Computed values

[r²SCAN] Co12 Mn5 Y2 (space group R-3m, #166): width of the hyperbolic energy window = 0.00 eV, CIELAB chroma C*_ab = 1, CIELAB lightness = 81, a* (+ red, − green) = 1, colour coordinate b* = 1, smallest principal value of ħω_p = 2.82 eV
[r²SCAN] P3 Pd3 Zr2 (space group Pnma, #62): V/N = 16.3 Å^3/atom
[r²SCAN+rVV10] CuPt-ordered GaAlAs2 (space group R3m): r2SCAN-BTE phonon thermal conductivity at 300 K, maximised over all directions = 46.19 W/m·K
[r²SCAN] F1 Sb1 Sr1 Zn1 (space group P4/nmm, #129): K_0 = 51 GPa
[revTPSS] Al2 B2 Mn3 (space group Cmmm, #65): calculated energy gap = 0.00 eV
[r²SCAN] Cr2VTe4 (space group C2/m): magnetization M = 1.29 μ_B/atom
[r²SCAN+U+rVV10] Cu2 Fe5 Li5 O12 (space group C2, #5): shear modulus of elasticity = 80 GPa, Young modulus = 202 GPa
[r²SCAN] Ba4 O1 Rb1 Sb3 (space group I4/mcm, #140): shear modulus of elasticity = 17 GPa, Young modulus = 42 GPa
[HSE06] stannite-type Cu2ZnGeTe4, temperature: 300 (remark: k-mesh untested): largest eigenvalue of the κ_l tensor at 300 K (HSE06 + BTE) = 8.68 W/m·K, κ_L,avg (300 K, isotopically pure, BTE, HSE06) = 8.27 W/m·K, κ_lat (a axis, 300 K, HSE06 BTE) = 8.68 W/m·K, κ_ph,b (300 K, HSE06 BTE) = 8.68 W/m·K, component of the lattice thermal conductivity tensor along c at 300 K (DFT-HSE06, BTE) = 6.95 W/m·K [observed: thermal conductivity = 3.8 W/(m K) (295 K, less the electrons' part, room-temperature lattice conductivity)]
[r²SCAN] N2 Ti1 W1 (space group P4/mmm, #123): degree of current spin polarization (negative when minority-spin dominated) = 0.00 %, min. plasma freq. over all directions = 8.30 eV, free-carrier plasma frequency along the direction where it is highest = 8.86 eV, ρλ = 5.0 10⁻¹⁶ Ω m², (ρλ)_min (best transport axis) = 4.8 10⁻¹⁶ Ω m², worst-axis ρλ product = 5.4 10⁻¹⁶ Ω m²
[r²SCAN] Al5 O12 Sc3 (100) (space group Ia-3d, #230): surface energy γ = 1.74 J/m2
[r²SCAN+U] O4 S1 Zn1 (space group Cmcm, #63): density = 4.03 g/cm^3, decomposition energy ΔE_d (compound minus competing phases) = -52 meV per atom [observed: O4 S1 Zn1 (Pnma): density = 3.8 g/cm³]
[r²SCAN] Ag2 Ba1 S4 Si1 (001) (space group I222, #23): surface energy γ = 0.37 J/m2
[HSE06] Ba1 Cu1 S3 Sc1 (space group Cmcm, #63): calculated energy gap = 1.76 eV [observed: band gap = 2.06 eV (powder, diffuse reflection spectroscopy)]
[r²SCAN] Gd3 In1 O6 (space group R-3, #148): Λ_50 at 300 K (phonon BTE, r2SCAN) = 116.4 nm, 4ph scattering rate Γ_4ph normalised by the total rate for heat-carrying modes at 300 K (BTE with r2SCAN force constants) = 2.8 %, r2SCAN gain in phonon thermal conductivity at 300 K with all elements monoisotopic = 0.6 %
[Boltzmann equation in r²SCAN] Ce3VO6 (space group R-3) (remark: without scattering by electrons or spins): max-to-min anisotropy ratio of the phonon thermal conductivity at 300 K from r²SCAN BTE calculations = 1.35, 300 K lattice thermal conductivity (LTC) in the lowest-κ direction from r2SCAN Boltzmann transport calculations = 4.20 W/m·K, isotropic average of the lattice thermal conductivity tensor at 300 K (Boltzmann transport, r2SCAN meta-GGA) = 5.18 W/m·K, direction-averaged κ_L (r2SCAN, 300 K, 20 nm grains) = 1.89 W/m·K
[r²SCAN+rVV10] V5Ru2Os (space group I4/mmm), (100) surface: surface energy γ = 3.37 J/m2
[perturbation theory (r²SCAN)] Ca1 I4 Sn1 (space group C2/m, #12): electronic dielectric constant supplied to AMSET = 4.8
[r²SCAN, at 300 K with vibrations] Sr2GeN2 (space group Cmce): equilibrium volume at 300 K (r2SCAN + phonons) = 19.08 Å^3/atom [observed: Sr2GeN2 (P42/mbc): volume = 18.74 Å³/atom (diffraction)]
[isotropic Eliashberg theory in PBEsol] Rh3In2S2 shandite: superconducting T_c within the isotropic approximation to Eliashberg theory = 0.6 K
[r²SCAN] C2 Cs2 Pd1 (11-20) (space group P-3m1, #164): surface energy γ = 0.31 J/m2
[G0W0@r²SCAN (with r²SCAN's spin-orbit coupling added)] Cs3Na2I5 (space group Immm): calculated minimum direct band gap (G0W0+SOC) = 5.83 eV, calculated ΔE_g (direct minus fundamental, SOC-corrected G0W0) = 0.00 eV
[AMSET without the carriers' screening of phonons (r²SCAN's bands fitted to HSE06's, with spin-orbit coupling)] Bi4 In2 S9 (space group P-3c1, #165): Fröhlich scattering fraction for electrons in the impurity-free crystal at 900 K = 96 %, n-type power factor anisotropy at 900 K (AMSET, best-axis peak over worst-axis value at the same doping) = 8.7, AMSET-calculated best-axis power factor (PF) at 900 K, maximized over electron concentration = 4.6 μW/(cm K²), σ (AMSET, n_e = 10¹⁹ cm⁻³, T = 900 K) = 16 S/cm, electron mobility at n = 10¹⁹ cm⁻³ and 900 K (AMSET) = 10 cm²/Vs
[the Boltzmann equation for a metal (on r²SCAN's electron-phonon coupling, with PBEsol's spin-orbit correction)] B3 Re7 (space group P6_3mc, #186): conduction-electron mean free path at 300 K calculated with r2SCAN plus any correction for spin-orbit interaction = 1.8 nm, phonon contribution to the electrical resistivity at 300 K = 101.18 μΩ cm, ρ(300 K) for 8 nm × 8 nm wire (r2SCAN, SOC-corrected where applicable) = 116.5 μΩ cm, electron transport relaxation time τ_tr at 300 K (Drude model, r2SCAN, incl. any SOC correction) = 6.0 fs, r2SCAN electrical resistivity anisotropy ratio (max/min, including any SOC correction) = 1.10, minimum over directions of the phonon-limited resistivity ρ at 300 K (r2SCAN, with SOC correction if any) = 98.17 μΩ cm
[HSE06] Ni1 O4 V1 (space group C2/m, #12): calculated energy gap = 1.53 eV
[r²SCAN] Ba1 Te3 Zr1 (space group Pnma, #62): shear modulus of elasticity = 19 GPa, Young modulus = 48 GPa
[r²SCAN+U] alpha-MnB2O4: K_0 = 176 GPa
[r²SCAN+rVV10] O4 Sb1 V1 (space group Pnna, #52): density = 5.34 g/cm^3, decomposition energy ΔE_d (compound minus competing phases) = 33 meV per atom, E_coh = 5.30 eV per atom [observed: O4 Sb1 V1 (P42/mnm): density = 5980 kg/m³, or 5.98 g/cm³]
[AMSET without the carriers' screening of phonons (r²SCAN's bands fitted to HSE06's, with spin-orbit coupling)] In2 Se1 Te2 (space group Cc, #9): AMSET-calculated electron mobility μ_e at 600 K = 115 cm²/Vs, AMSET-calculated power factor (PF) at 600 K, maximised over electron concentration = 5.8 μW/(cm K²), n-type Seebeck coefficient S (10¹⁹ cm⁻³, 600 K, AMSET) = -174 uV/K, peak n-type ZT at 600 K with an assumed lattice thermal conductivity = 0.21, μ_e (AMSET, 600 K, second-best axis) = 105 cm²/Vs, intrinsic electron–polar-phonon scattering rate at 600 K = 78.4 per ps
[r²SCAN] Rh5 Y4 Zr1 (space group P4/mmm, #123): magnetization M = 0.00 μ_B/atom
[Boltzmann equation in r²SCAN] Li2O (space group Fm-3m): off-diagonal share of the lattice thermal conductivity at 300 K from r2SCAN Boltzmann transport = 2.80 %, max-to-min anisotropy ratio of the phonon thermal conductivity at 300 K from r²SCAN BTE calculations = 1.00, 300 K lattice thermal conductivity (LTC) in the lowest-κ direction from r2SCAN Boltzmann transport calculations = 22.40 W/m·K, r2SCAN Boltzmann-equation mean phonon linewidth relative to frequency at 300 K = 2.07 %, avg. lattice thermal conductivity (LTC) at 300 K with the r2SCAN meta-GGA = 22.4 W/m·K
[Boltzmann equation in the hybrid HSE06] SrV4O10 (space group P-1) (remark: without scattering by spins): max-to-min anisotropy ratio of the phonon thermal conductivity at 300 K from HSE06 BTE calculations = 2.27, lattice contribution to the thermal conductivity at 300 K, minimized over direction (Boltzmann equation, HSE06 hybrid functional) = 1.45 W/m·K, directionally averaged HSE06 κ_L at 300 K = 2.6 W/m·K